First-principles data

AgInTe2 (I-42d), at 2 GPa by PET-MAD-S 1.6 (machine-learned potential) → volume per atom 32.6 Å3/atom [expt.: AgInTe2 (I-42d) at ambient pressure: volume = 33.02 Å³/atom (diffraction)]
Ag2Hf (P6/mmm) by DFT-r2SCAN → volume per atom 18.3 Å3/atom
MoSi2-type Ti2Zn by DFT-r2SCAN → volume per atom 16.1 Å3/atom
B2Ga2In3P7 (R3m) by GFN1-xTB (tight binding) → volume per atom 21.1 Å3/atom
AgMg4Rh (P4/mmm) by DFT-HSE06 → volume per atom 18.1 Å3/atom
corundum-type In2S3 by DFT-HSE06 → volume per atom 22.1 Å3/atom [expt.: volume = 21.83 Å³/atom (diffraction)]
α-oxygen (O), at 3 GPa by BLYP+D3 → volume per atom 13.8 Å3/atom
GaPtSrZn2 (Imm2) by DFT-HSE06 → volume per atom 20.7 Å3/atom
ordered CdI0.5Cl2.5 (C2) by DFT-HSE06 → volume per atom 40.3 Å3/atom
Sr2CuO4 (I4/mmm), at 8 GPa by SCAN+rVV10 → volume per atom 12.2 Å3/atom
AsOF (Pna21), +2% uniaxial strain along [001] by HSE06+D3(BJ) → volume per atom 17.3 Å3/atom
B4VZr (P6/mmm) by rVV10 → volume per atom 9.1 Å3/atom
Ca3SrNb2O9 (P-3m1) by DFT-r2SCAN → volume per atom 15.0 Å3/atom
Br2Cl4Cs2Sn (C2/m) by PET-OMAD-S (machine-learned potential) → volume per atom 32.8 Å3/atom
Ga2In3P3Sb2 (R3m), uniaxially strained by +3% along [1-100] by DFT-r2SCAN → volume per atom 27.4 Å3/atom
AlLu (Pm-3m), uniaxially strained by +1.6% along [001] by DFT-PBEsol → volume per atom 20.9 Å3/atom